DFT results

At the r²SCAN level, CeIrAl4Si2 [P4/mmm] shows a largest atomic moment of 0.94 μB, a magnetisation of 0.00 T, a size of the spin polarisation at Fermi level of 0.0 % and a lead of parallel spins over the best other order of -1 meV per magnetic atom. Experimentally, it has an ordered moment of 1.41 μB (for Ce, at 3.2 K, by neutron diffraction, on a powder).

At the r2SCAN+rVV10 level, CsAuCl3 [P4/mbm] (no spin) shows a volume of 33.4 Å³/atom. In experiments on CsAuCl3 (Fm-3m), the volume is 28.61 Å³/atom (diffraction).

At the r²SCAN level, Ag(HF2)F2 [C2/m] shows a density of 4.32 g/cm³, an energy above competing phases of 36 meV/atom and a cohesive energy of 2.74 eV/atom.

According to r²SCAN, V(HF2)F2 [C2/m] has a volume of 12.6 Å³/atom.

According to r2SCAN+rVV10, IrAsTe [P213] has a mean electron effective mass of 0.89 m_e.

According to r2SCANh, chalcopyrite AgInS2 [I-42d] has a calculated least direct gap of 1.47 eV, a density of 4.85 g/cm³ and an energy above competing phases of -40 meV/atom. In the lab, it shows a band gap of 1.87 eV (300 K) and a density of 4.97 g/cm³ (chalcopyrite).

According to r²SCAN, Ca3Nd2Zn7 [Pbcm] has a density of 5.13 g/cm³ and a states at Fermi level of 0.501 per eV per atom.

At the r2SCAN+rVV10 level, As2Te3 [Cm] shows a calculated excess of a free layer's least direct gap over its band gap of 0.12 eV, a depth of a free layer's highest filled level below the vacuum's of 5.29 eV, a step in the vacuum level across a free layer of 0.39 eV, a calculated excess of a free layer's band gap over the crystal's of 1.56 eV and a net moment of a free layer of 0 μB per nm².

At the r²SCAN level, beta-NaVO3 [Pnma] shows a volume of 13.7 Å³/atom. Experimentally, it has a volume of 13.85 Å³/atom (diffraction).

At the HSE06 level, Na2ZnS2 [P42/mcm] shows a volume of 20.9 Å³/atom.

According to r2SCAN+rVV10, grumiplucite (Bi2HgS4) [C2/m] has a formation energy of -0.40 eV/atom.

At the r²SCAN level, LiVO3 [C2/c] (no spin) shows a calculated band gap of 2.88 eV. As measured, LiVO3 (C2/c) has a band gap of 3.1 eV (powder, 295 K, diffuse reflectance).

According to r2SCAN+rVV10, NiS3 [Pnnm] has a net magnetic moment of 0.25 μB/atom.

At the PBEsol level, ordered CuFeTe0.5Se0.5S [C2] shows a net magnetic moment of 0.00 μB/atom.

At the r²SCAN level, Mg2GeTeBr4 [P-3m1] shows a formation energy of -1.30 eV/atom.

According to RPBE, Ti3Pt3ZnSb2 [P3m1] (compare: mixture) has a volume in RPBE of 20.01 Å³ per atom and a formation energy in RPBE of -0.695 eV per atom.

At the r2SCAN+rVV10 level, KNa4BaSb3 [P4/mmm] shows a volume of 30.6 Å³/atom.

According to r2SCAN+rVV10, TiRuF6 [R-3] has a formation energy of -2.83 eV/atom.

At the r²SCAN level, Mg2Ir2BeB [P3212] shows a formation energy of -0.46 eV/atom.

According to r²SCAN, LaRuP [P4/nmm] has a net magnetic moment of 0.00 μB/atom.

According to HSE06, CsTiBO4 [F-43m] has a volume of 15.6 Å³/atom.

According to r2SCAN+rVV10, ScPdAs [F-43m] has a volume of 18.7 Å³/atom.

At the r²SCAN level, NbVS2 [P21/m] (no spin) shows a bulk modulus of 147 GPa.

According to r2SCAN+U, LiUOsO6 [P-31c] has a largest atomic moment of 1.26 μB, a magnetisation of 0.00 T and a lead of parallel spins over the best other order of -27 meV per magnetic atom.

At the HSE06 level, Cs2NaVO4 [P21/m] shows a calculated least direct gap of 5.67 eV.

According to r²SCAN, TlRhF6 [R-3] has a net magnetic moment of 0.00 μB/atom.

According to r²SCAN, ordered Zr0.5Ti0.5Ni3 [P63/mmc] has a formation energy of -0.44 eV/atom.

At the r²SCAN level, Mn2Cu5Al [P4/mmm] shows a density of 7.51 g/cm³, an energy above competing phases of 42 meV/atom, a cohesive energy of 3.80 eV/atom and a states at Fermi level of 0.39 per eV per atom.

At the PBE level, Lu3AlO [Pm-3m] shows a formation energy of -1.25 eV/atom.

At the r²SCAN level, Li3Ru6Zn2P6 [I4mm] shows a density of 6.22 g/cm³, an energy above competing phases of 22 meV/atom, a cohesive energy of 4.52 eV/atom and a states at Fermi level of 0.42 per eV per atom.

At the r2SCAN+U fit to orders level, alpha-VO(SO4) [P4/n] shows a magnon bandwidth by the fit to orders of 7 meV, a Curie-Weiss temperature by the fit to orders of 9 K and a spin-wave stiffness by the fit to orders of 19 meV Å².

According to r²SCAN, Li4Eu3Sb4 [Immm] has a net magnetic moment of 1.88 μB/atom.